{"formula": "NaRu(PO4)2", "sg": "R-3", "xc": "r2SCAN", "volume per atom [Å³ per atom]": 12.7}
{"formula": "cubic MgRuIrSi", "sg": "No. 216", "xc": "r2SCAN", "volume per atom [Å³ per atom]": 13.2}
{"formula": "orthorhombic NaLiMnCl4", "sg": "No. 74", "xc": "r2SCAN+U", "volume per atom [Å³ per atom]": 22.5}
{"formula": "cubic Rb2PbHgF6", "sg": "No. 225", "xc": "r2SCAN", "volume per atom [Å³ per atom]": 20.3}
{"formula": "tetragonal Sc5SnS4", "sg": "No. 87", "xc": "r2SCAN", "volume per atom [Å³ per atom]": 19.3}
{"formula": "rhombohedral Ba3Pt7In2", "sg": "No. 166", "xc": "r2SCAN", "volume per atom [Å³ per atom]": 21.6}
{"formula": "orthorhombic CoIr", "sg": "No. 62", "xc": "r2SCAN", "volume per atom [Å³ per atom]": 12.6}
{"formula": "C18H22CuN4O6", "sg": "P-1", "xc": "r2SCAN+rVV10", "volume per atom [Å³ per atom]": 9.1}
{"formula": "triclinic C4H10BClN2O", "sg": "No. 2", "xc": "r2SCAN+rVV10", "volume per atom [Å³ per atom]": 9.5, "experimental value": "volume 10.04 Å³/atom (173 K, diffraction)"}
{"formula": "tetragonal Hf2MnCo5B2", "sg": "No. 127", "xc": "r2SCAN", "volume per atom [Å³ per atom]": 11.3}
{"formula": "monoclinic RbNaRuO4", "sg": "No. 11", "xc": "r2SCAN", "volume per atom [Å³ per atom]": 18.3}
{"formula": "triclinic C10H28Cl2N2O2S2", "sg": "No. 2", "xc": "r2SCAN+rVV10", "volume per atom [Å³ per atom]": 8.9, "experimental value": "volume 9.51 Å³/atom (296 K, diffraction)"}
{"formula": "tetragonal CeNi2P2", "sg": "No. 139", "xc": "r2SCAN", "volume per atom [Å³ per atom]": 14.8}
{"formula": "monoclinic ordered ZrSe1.5S1.5", "sg": "No. 6", "xc": "r2SCAN+rVV10", "volume per atom [Å³ per atom]": 22.9}
{"formula": "KBa2Br5", "sg": "Immm", "xc": "r2SCAN+rVV10", "volume per atom [Å³ per atom]": 38.3}
{"formula": "monoclinic AgAsSe3F6", "sg": "No. 12", "xc": "r2SCAN+rVV10", "volume per atom [Å³ per atom]": 16.7, "experimental value": "volume 17.28 Å³/atom (173 K, diffraction)"}
{"formula": "Hf2IrAl8", "sg": "P4/mmm", "xc": "r2SCAN", "volume per atom [Å³ per atom]": 16.8}
{"formula": "tetragonal Ti4Mn3Ga", "sg": "No. 123", "xc": "r2SCAN", "volume per atom [Å³ per atom]": 14.1}
{"formula": "Sc2MgAu", "sg": "P4/mmm", "xc": "r2SCAN", "volume per atom [Å³ per atom]": 20.9}
{"formula": "Y3Ag4Si4", "sg": "Immm", "xc": "r2SCAN", "volume per atom [Å³ per atom]": 19.8}
{"formula": "tetragonal NiRh4Al5", "sg": "No. 123", "xc": "r2SCAN", "volume per atom [Å³ per atom]": 12.9}
{"formula": "Co2TiIn", "sg": "Fm-3m", "xc": "r2SCAN", "volume per atom [Å³ per atom]": 14.0}
{"formula": "trigonal GdYCu2O4", "sg": "No. 164", "xc": "r2SCAN", "volume per atom [Å³ per atom]": 15.7}
{"formula": "trigonal NaAgSnBr6", "sg": "No. 149", "xc": "r2SCAN+rVV10", "volume per atom [Å³ per atom]": 29.8}